First-principles data

- monoclinic GaAlO3 in C2/m, (110) surface plane, 11.6-Å-thick slab: PBEsol surface energy γ 2.10 J m-2
- ordered CdS0.5Te0.25Se0.25 in Pm: PBEsol electron effective mass 0.07 mₑ
- RhCo intermetallic in P-6m2, (11-20) surface plane, 6.5-Å-thick slab: LDA mean density of states in a window of roughly ±0.2 eV centred on EF 1.706 states/eV per atom, electron spin polarization in an energy window around EF -27.14 %, maximum spin magnetic moment on a single atom 1.901 Bohr magnetons
- ε-TiH2, H-site O (OH), 12.5% O-doped: RPBE mean density of states in a window of roughly ±0.4 eV centred on EF 0.375 states/eV per atom
- ordered Mg0.5Cd0.5SnO3 in Cm: PBE (remark: doubtful) mean electronic dielectric constant ε∞ 4.307, n_avg (long-wavelength limit, mean over directions) 2.075
- Pb4CdS4Se in Cm, S-site P (PS) (site 3 of 4), 8.33% P-doped: PBEsol calculated largest Eg near the Fermi energy 0.477 eV, calculated E_LUMO − E_HOMO 0.000 eV
- CoNi4Al5 in Cmmm: BLYP calculated band gap Eg 0.00 eV
- Fe3Co5Pt2 intermetallic in P4/mmm: PBE mean density of states in a window of roughly ±0.4 eV centred on EF 0.839 states/eV per atom, electron spin polarization in an energy window around EF -54.13 %, maximum spin magnetic moment on a single atom 2.779 Bohr magnetons
- ordered Cd0.4Zn0.6S0.8Se0.2 in R3m, (11-20) surface plane, 6.0-Å-thick slab: PBE calculated band gap Eg 2.07 eV
- thallium iodide TlI in Fm-3m, I-site Se (SeI), 1/16 substitution: PBE unit cell dimension a 7.039 Å, average nearest-neighbor distance at the 6-coordinate dopant site 3.184 Å, lattice volume change on a per-atom basis -3.193 %
- indium telluride InTe in P6_3/mmc, atomically thin sheet, 3 monolayers: SevenNet-0+D3(BJ) (machine-learned potential) cleavage energy 0.33 J m-2
- cobalt boride Co2B in I4/mcm: PBEsol net spin moment 0.61 μB per atom [experimental value: saturation moment per atom 0.507 μB (Al2Cu type, bulk magnetic measurements)]
- tantalum selenide TaSe2, Ta-site Sb (SbTa) in a sheet, 8.33% Sb-doped: revPBE work function 5.34 eV
- titanium ruthenium oxide TiRuO4 in Cmmm: PBEsol E_form -2.06 eV atom⁻¹
- tin hafnium oxide SnHfO3 in R-3, atomically thin sheet, 2 monolayers: HSE06@PBE calculated smallest valence-to-conduction band gap at the same k-point 4.371 eV
- RhPt intermetallic in P4/mmm, (101) surface plane, 6.8-Å-thick slab: r2SCAN+SOC work function 5.41 eV
- ordered Ga0.5Al0.5Sb0.25As0.75 in Cm: SevenNet-0+D3(BJ) (machine-learned potential) mean atomic volume 24.1 Å³/atom
- molybdenum nickel silicide MoNiSi in F-43m: PBEsol net spin moment 0.44 μB per atom
- PtSn4 intermetallic in Ccce, (110) surface plane, 5.6-Å-thick slab: r2SCAN work function 4.48 eV [experimental value: PtSn4 (orthorhombic PtSn4, Ccce): work function 4.7 eV (film, (010) face, photoemission secondary electron cut-off)]
- L21 NbRu2Al, (110) surface plane, 6.6-Å-thick slab: PBEsol (remark: doubtful: it includes the strain energy of another functional's geometry) surface energy γ 2.82 J m-2
- titanium platinum silicide TiPtSi in Pnma: PBE E_form -1.01 eV atom⁻¹
- Zr6NiTe2 in P-62m, Hf substituting for Zr (14-fold site), 16.7% Hf: AM05 mean density of states in a window of roughly ±0.4 eV centred on EF 0.659 states/eV per atom
- TiNbMo2 intermetallic in Imm2, (010) surface plane, 4.4-Å-thick slab: PBEsol mean density of states in a window of roughly ±0.2 eV centred on EF 1.289 states/eV per atom
- ordered Ga0.25Al0.75Sb in R3m, (11-20) surface plane, 6.5-Å-thick slab: r2SCAN+D3(BJ) (remark: doubtful: it includes the strain energy of another functional's geometry) surface energy γ 0.78 J m-2
- ordered YAl0.5Ga0.5O3 in R-3: SevenNet-0 (machine-learned potential) mean atomic volume 10.9 Å³/atom
- lanthanum iron aluminum oxide La2FeAlO6 in R-3, neutral missing Al atom (VAl), supercell size: 40 atoms, reference: pure elements: PBEsol (remark: doubtful) E_form 5.73 eV
- magnesium zinc chloride Mg2ZnCl6 in C2/m: MACE-MPA-0+D3(BJ) (machine-learned potential) E_form -1.82 eV atom⁻¹
- BiSb3SeTe5 in Cm: PBEsol+D3(BJ) calculated E_LUMO − E_HOMO 0.122 eV
- calcium magnesium fluoride Ca3MgF8 in Pm-3m: PBEsol mean atomic volume 12.5 Å³/atom
- ordered In0.75Al0.25P in P3m1, (11-20) surface plane, 4.1-Å-thick slab: PET-OMat-S+D3(BJ) (machine-learned potential) surface energy γ 0.70 J m-2
- Mg2Zn in C2/c: LDA mean density of states in a window of roughly ±0.2 eV centred on EF 0.297 states/eV per atom
- GeSiO4 in P21/c, (001) surface, 4.7 Å film: PBE EA 3.86 eV